{"formula": "La2SrSnO6", "sg": "R-3", "xc": "PET-OMAD-S (machine-learned potential)", "bulk modulus [GPa]": 67}
{"formula": "ScAlTe3", "sg": "P2_1/m", "xc": "DFT (LDA)", "heat of formation [eV atom⁻¹]": -0.7}
{"formula": "WNi3In2", "sg": "P4/mmm", "xc": "DFT (LDA)", "bulk modulus [GPa]": 189}
{"formula": "ordered Ca2Sn0.5Ge0.5P2", "sg": "Cm", "xc": "PET-MAD-S 1.6 (machine-learned potential)", "highest phonon frequency at q = 0 for the cell used in the calculation [cm⁻¹]": 311.3}
{"formula": "chalcopyrite ZnSnN2", "sg": "I-42d", "case": "+2% uniaxial strain along [001]", "xc": "B1WC", "theoretical smallest direct gap [eV]": 1.006}
{"formula": "NiAl2", "sg": "Fm-3m", "xc": "DFT (PBEsol)", "remark": "without LO-TO splitting", "highest phonon wavenumber at q = 0 (without LO–TO splitting) [cm⁻¹]": 318}
{"formula": "NbW3MoC5", "sg": "P3m1", "xc": "HISS", "density of states N(E) averaged over approximately E_F ± 0.2 eV [states/eV per atom]": 0.192}
{"formula": "Rb2BiSbO4", "sg": "C2", "case": "[100] axis strained uniaxially by -3%", "xc": "DFT (r2SCAN)", "V/N [Å^3/atom]": 21}
{"formula": "3R-CuAlO2", "case": "+1.5% biaxial strain parallel to (10-10)", "experiment": "unstrained CuAlO2 (delafossite 3R, R-3m): highest zone-centre phonon 773 cm⁻¹ (powder, 300 K, Raman spectroscopy)", "xc": "DFT (r2SCAN)", "remark": "without LO-TO splitting", "highest phonon wavenumber at q = 0 (without LO–TO splitting) [cm⁻¹]": 745}
{"formula": "RbPCl3F", "sg": "P1", "case": "constrained to the RbAsCl3F lattice", "xc": "hybrid DFT (HSE06)", "remark": "without LO-TO splitting", "highest phonon wavenumber at q = 0 (without LO–TO splitting) [cm⁻¹]": 816}
{"formula": "InCu4Sn", "sg": "F-43m", "xc": "DFT (PBEsol)", "bulk resistivity at room temperature [μΩ-cm]": 9}
{"formula": "Sc2PdCu", "sg": "P4/mmm", "xc": "hybrid DFT (HSE06)", "bulk modulus [GPa]": 102}
{"formula": "Ba2Mn2FeCoP4", "sg": "C222", "case": "at 3 GPa", "xc": "DFT (r2SCAN)", "wavenumber of the lowest-lying optical phonon at the Brillouin zone centre (negative if imaginary) [cm⁻¹]": 95.75}
{"formula": "ordered RhAsTe0.75S0.25", "sg": "Cm", "xc": "HISS", "remark": "doubtful", "theoretical smallest direct gap [eV]": 0.492}
{"formula": "CdThF6", "sg": "Fm-3m", "xc": "DFT (r2SCAN)", "average electron effective mass [m₀]": 0.73}
{"formula": "MgRuCuSn", "sg": "F-43m", "xc": "DFT (PBEsol)", "density of states N(E) averaged over approximately E_F ± 0.2 eV [states/eV per atom]": 0.508, "mean magnitude of the group velocity on the Fermi surface [10⁵ m/s]": 5.948, "Voigt–Reuss–Hill shear modulus [GPa]": 34.19, "E_Hill [GPa]": 94.58, "c11 [GPa]": 144.9, "c12 [GPa]": 129.9}
{"formula": "I8BrCl3", "sg": "P1", "xc": "rVV10", "bulk modulus [GPa]": 12}
{"formula": "Rb2CdF4", "sg": "I4/mmm", "xc": "WC", "average electron effective mass [m₀]": 0.52}
{"formula": "Ba2CdCaSe4", "sg": "P2/m", "xc": "DFT (r2SCAN)", "V/N [Å^3/atom]": 30}
{"formula": "Au4Zn3", "sg": "I4/mmm", "xc": "PET-OMat-S (machine-learned potential)", "heat of formation [eV atom⁻¹]": -0.2}
{"formula": "Ba3Ga2O6", "sg": "I4/mmm", "case": "constrained to the Ba3In2O6 lattice", "xc": "rSCAN", "theoretical VBM–CBM gap [eV]": 0.9}
{"formula": "TiPdGe", "sg": "P-62m", "case": "+3.6% biaxial strain parallel to (0001)", "xc": "hybrid DFT (HSE06)", "density of states N(E) averaged over approximately E_F ± 0.2 eV [states/eV per atom]": 0.268, "total energy per atom referenced to zero strain [meV/atom]": 20.51, "avg. in-plane stress (+ = tension) [GPa]": 5.324}
{"formula": "Ca5Mg", "sg": "P-62m", "xc": "hybrid DFT (HSE06)", "theoretical VBM–CBM gap [eV]": 0.0}
{"formula": "Sc2HfRh2", "sg": "P-3m1", "xc": "DFT (LDA)", "wavenumber of the lowest-lying optical phonon at the Brillouin zone centre (negative if imaginary) [cm⁻¹]": 130.8}
{"formula": "SrO2", "sg": "Pa-3", "xc": "HLE16", "mean clamped-ion dielectric constant": 2.551, "orientationally averaged refractive index in the long-wavelength limit": 1.597, "birefringence Δn (n_e − n_o)": 0.000}
{"formula": "NiSnSb", "sg": "F-43m", "xc": "hybrid DFT (HSE06)", "density of states N(E) averaged over approximately E_F ± 0.2 eV [states/eV per atom]": 0.494, "mean magnitude of the group velocity on the Fermi surface [10⁵ m/s]": 8.465}
{"formula": "FeAs2O", "sg": "Pmc2_1", "xc": "SOGGA", "total magnetic moment per atom [μ_B/atom]": 0.0}
{"formula": "Sc2RhNi", "sg": "P4/mmm", "xc": "hybrid DFT (HSE06)", "bulk modulus [GPa]": 131}
{"formula": "Na2Li2CaP2", "sg": "R-3m", "xc": "PET-OMAD-S (machine-learned potential)", "bulk modulus [GPa]": 36}
{"formula": "ordered Zn2AsI0.5Br0.5", "sg": "I-4", "xc": "DFT (r2SCAN)", "lattice constant a [angstrom]": 5.930, "c-axis length [angstrom]": 11.89, "density [g/cm^3]": 4.908, "average nearest-neighbor distance ⟨d_NN⟩ [angstrom]": 2.477, "shortest I–neighbor distance in the first coordination shell [angstrom]": 2.843, "distance from iodine to the furthest atom in its first coordination sphere [angstrom]": 2.843}
{"formula": "ordered Ba0.5Ca0.5Ag2Sn2", "sg": "Cmmm", "xc": "hybrid DFT (HSE06)", "heat of formation [eV atom⁻¹]": -0.3}
{"formula": "Fr3OI", "sg": "P63/mmc", "xc": "PET-MAD-S 1.6+D3(BJ) (machine-learned potential)", "c44 [GPa]": 1.70, "Poisson's ratio (Voigt–Reuss–Hill average)": 0.316, "polycrystalline longitudinal sound velocity [km s⁻¹]": 1.600, "polycrystalline transverse sound velocity [km s⁻¹]": 0.831, "Θ_D (elastic) [K]": 79.20}